AlGa2N2P (P63mc, No. 186), uniaxial strain ε = -4.5% along [1-100] by LDA => theoretical energy gap 0.00 eV
Cr3W (Immm) by r2SCAN-L (remark: doubtful: it includes the strain energy of another functional's geometry) => enthalpy of formation 0.13 eV atom⁻¹
HgMgGe2P4 (I-4, No. 82), uniaxial strain ε = -1.2% along [001] by WC => average electron effective mass 0.11 m_e
Ag2CoSnS4 (silver cobalt tin sulfide) (I-4, No. 82) by GGA-PBEsol => net magnetization 0.00 μB per atom
Ga3InBAs5 (R3m, No. 160), at 8 GPa by HSE03 => theoretical energy gap 0.00 eV
La7YO12 (lanthanum yttrium oxide) (Pm, No. 6), at 12 GPa by r²SCAN => photon energy at which the absorption coefficient reaches 10 μm⁻¹ 4.532 eV, reflectivity R(λ = 589 nm) 14.93 %, index of refraction at 589 nm 2.259, k at 589 nm 0.000, index of refraction at 193 nm 2.735, k at 193 nm 0.997
omega-phase Ti by GGA-PBEsol (remark: doubtful: the average over energy may be far from the value at the Fermi level itself, and can even change the other way) => near-Fermi-level density of states (DOS, window half-width ≈ 0.2 eV) 0.999 states/eV per atom
TiTaO4 (titanium tantalum oxide) (I41/a, No. 88), at 20 GPa by GGA-PBEsol => near-Fermi-level density of states (DOS, window half-width ≈ 0.4 eV) 0.580 states/eV per atom, DOS spin polarization near EF 61.40 %, maximum local spin moment 0.557 Bohr magnetons
RuCuO3 (ruthenium copper oxide) (R-3, No. 148) by GGA-PBEsol => enthalpy of formation -0.80 eV atom⁻¹
UCdO4 (R-3m), +1.5% biaxial strain in the (0001) plane by mBEEF => V/N 12.8 Å³/atom; vs experimental value: unstrained UCdO4 (Cmmm): volume 14.09 Å³/atom (diffraction)
La4FeAg2 intermetallic (C2/m, No. 12), at 6 GPa by HSE (remark: doubtful: it relaxed to a cell whose proportions differ from the given one's by over 8%) => V/N 24.4 Å³/atom
In3Se2S (Immm, No. 71) by r²SCAN => enthalpy of formation -0.54 eV atom⁻¹
Ir3RuO8 (iridium ruthenium oxide) (Immm, No. 71), ε = +3% along [100], all other strain components zero by r2SCAN-L => near-Fermi-level density of states (DOS, window half-width ≈ 0.4 eV) 0.501 states/eV per atom
Pb2CdCl6 (P-31m) by HSE => theoretical smallest direct gap 4.061 eV
LaAu4Zn3 intermetallic (P4/mmm, No. 123) by PET-OMat-S (machine-learned potential) => V/N 20.5 Å³/atom
MgC2 (magnesium carbide) (P42/mnm, No. 136), (110) biaxial strain, ε∥ = +1.5%, ε⊥ = 0 by evGW@r2SCAN => theoretical energy gap 5.36 eV
In3GaAs3Bi (Cm, No. 8) by GGA-PBEsol => enthalpy of formation -0.10 eV atom⁻¹
CdGeBi2 (I-42d, No. 122) by LDA => near-Fermi-level density of states (DOS, window half-width ≈ 0.2 eV) 0.118 states/eV per atom
MoIrSi (molybdenum iridium silicide) (Pnma, No. 62) by HSEsol+SOC => theoretical energy gap 0.00 eV
Mn3Se4 (manganese selenide) (Fd-3m, No. 227), at the lattice parameters of Ni3Se4 by HSE => theoretical energy gap 0.00 eV
VNi3AlGa intermetallic (P4mm, No. 99) by GGA-PBEsol => reflectivity R(λ = 589 nm) 53.55 %, index of refraction at 589 nm 2.972, k at 589 nm 3.133, index of refraction at 193 nm 1.600, k at 193 nm 2.643
MnFe3Se4 (manganese iron selenide) (P-42m, No. 111) by AM05 => net magnetization 0.03 μB per atom
CaMoSe4 (calcium molybdenum selenide) (I41/a, No. 88) by HSE => theoretical smallest direct gap 0.845 eV, harmonic mean of the directional hole effective masses 0.900 m_e
FeBr3 (iron bromide) (R-3, No. 148) by LAK => net magnetization 0.00 μB per atom
Zr2B3 (zirconium boride) (Cmcm, No. 63), ε = +2% along [001], all other strain components zero by vdW-DF2 => near-Fermi-level density of states (DOS, window half-width ≈ 0.2 eV) 0.388 states/eV per atom
ScMo2AlIn3 intermetallic (Cm, No. 8) by GGA-PBEsol => enthalpy of formation -0.04 eV atom⁻¹
Cd2HgZn2Se5 (cadmium mercury zinc selenide) (R3m, No. 160) by r²SCAN => harmonic mean of the directional hole effective masses 0.213 m_e
La2InTe (lanthanum indium telluride) (R-3m, No. 166), R-3m configuration by r²SCAN => near-Fermi-level density of states (DOS, window half-width ≈ 0.4 eV) 0.539 states/eV per atom
Zr2CoNiPb2 (P-4m2) by WC => net magnetization 0.11 μB per atom
Sc2ZnAl (P4/mmm) by HSE => bulk modulus B 81 GPa
Ge4RuP4 (P1, No. 1), uniaxial strain ε = -1.5% along [100] by HSE => largest P–ligand distance in the first coordination shell 2.386 angstrom, mean lateral strain ε_lat 0.416 %
MoAsF6 (R-3, No. 148) by GGA-PBEsol => enthalpy of formation -2.04 eV atom⁻¹